## rhombohedral Tl4Pm3ErS8 (R-3m)
r2SCAN+rVV10 results
formation energy: -1.70 eV per atom

## tetragonal EuCu2Ge2 (I4/mmm)
DFT (r2SCAN) results
formation energy: -0.48 eV per atom

## La5ZnGa4 (P4/mmm)
DFT (r2SCAN) results
formation energy: -0.56 eV per atom

## Na2LiPuI6 (R3)
r2SCAN+rVV10 results
formation energy: -1.40 eV per atom

## cubic Nb3V3N (Fd-3m)
DFT (r2SCAN) results
formation energy: -0.51 eV per atom

## tetragonal La2IrGa10 (I4/mmm)
DFT (r2SCAN) results
formation energy: -0.60 eV per atom

## tetragonal La2IrAgAu (P4/nmm)
DFT (r2SCAN) results
formation energy: -0.68 eV per atom

## NaLiPu2Br8 (P2/m)
r2SCAN+U results
formation energy: -1.88 eV per atom

## cubic AgZr2Se4 (Fd-3m)
r2SCAN+rVV10 results
formation energy: -1.25 eV per atom

## monoclinic KNa2LiRh2O6 (C2/m)
DFT (r2SCAN) results
formation energy: -1.40 eV per atom

## Fe3Co5 (Fmmm)
DFT (r2SCAN) results
formation energy: -0.11 eV per atom

## Mg5In2Ga2 (Cmce)
DFT (r2SCAN) results
formation energy: -0.10 eV per atom

## orthorhombic Ba2Mg5In5 (Pmmm)
DFT (r2SCAN) results
formation energy: -0.30 eV per atom

## hexagonal Y3RuIn3Si2 (P-62m)
DFT (r2SCAN) results
formation energy: -0.67 eV per atom

## monoclinic Mn3O4 (C2/m)
r2SCAN+U results
formation energy: -2.03 eV per atom
expt.: Mn3O4 (I41/amd): formation enthalpy -1387.8 kJ/mol (298 K)

## orthorhombic Sc3Zr (Pmm2)
DFT (r2SCAN) results
formation energy: 0.02 eV per atom

## triclinic AgTcH2F8 (P-1)
r2SCAN+rVV10 results
formation energy: -1.91 eV per atom

## monoclinic Pd2In (C2/m)
DFT (r2SCAN) results
formation energy: -0.56 eV per atom
expt.: Pd2In (Pnma): formation enthalpy -181.2 kJ/mol (powder, 320 K, liquid-tin solution calorimetry)

## orthorhombic Li3Pb2Cl7 (Cmc21)
r2SCAN+rVV10 results
formation energy: -1.73 eV per atom

## cubic Co2PtTe4 (Fd-3m)
DFT (r2SCAN) results
formation energy: -0.20 eV per atom

## Mn(C3H6O)2(SCN)2 (P-1)
r2SCAN+rVV10 results
formation energy: -0.28 eV per atom

## LiPtF5 (C2/c)
DFT (r2SCAN) results
formation energy: -1.98 eV per atom

## tetragonal LiZn2InTe4 (I-42m)
r2SCAN+rVV10 results
formation energy: -0.63 eV per atom

## trigonal RbAgCeF6 (P312)
DFT (r2SCAN) results
formation energy: -3.12 eV per atom

## orthorhombic RaLuCuSe3 (Cmcm)
r2SCAN+rVV10 results
formation energy: -1.77 eV per atom

## tetragonal Ti3MnCo2 (P4/mmm)
DFT (r2SCAN) results
formation energy: -0.33 eV per atom

## NaLiTeCl6 (P-31c)
r2SCAN+rVV10 results
formation energy: -1.39 eV per atom

## Rb2Li2ZrSe4 (C2/m)
r2SCAN+rVV10 results
formation energy: -1.54 eV per atom

## tetragonal Ca7Ni4Sn13 (P4/m)
DFT (r2SCAN) results
formation energy: -0.52 eV per atom

## C10H18BaN2O18 (C2/m)
r2SCAN+rVV10 results
formation energy: -1.04 eV per atom

## Mg3MnNi2 (Fd-3m)
DFT (r2SCAN) results
formation energy: -0.17 eV per atom

## rhombohedral Ca2PbTeO6 (R3)
DFT (r2SCAN) results
formation energy: -2.10 eV per atom